Calculated properties

compound, space group, experiment, theory, result
CuFeBr4, No. 112, -, DFT (r2SCAN), formation energy from the elements -0.6 eV atom⁻¹
LaHfTa2N5, No. 63, -, DFT (PBE), bulk modulus B_0 224 GPa
Na3NbO4, No. 215, "Na3NbO4 (C2/m): volume 12.16 Å³/atom (20 K, diffraction)", DFT (r2SCAN), atomic volume 16 Å³/atom
Cs2LaIO6, No. 225, -, an optimally tuned hybrid with spin-orbit coupling, computed band gap 4.8 eV
Ba2Co4O7, No. 44, -, r²SCAN+U, ρ_calc 5.14 g cm⁻³
CsCuFeF6, P41, -, DFT (r2SCAN), ρ_calc 4.35 g cm⁻³; energy above the lowest-energy combination of other phases -12 meV atom⁻¹; cohesive energy per atom 4.12 eV atom⁻¹
Mn5O8, No. 12, -, r²SCAN+U, specific capacity Q at full Li insertion 65 mAh/g; mean potential for lithium intercalation 2.75 V
Zr2As, No. 129, -, DFT (r2SCAN), computed band gap 0.0 eV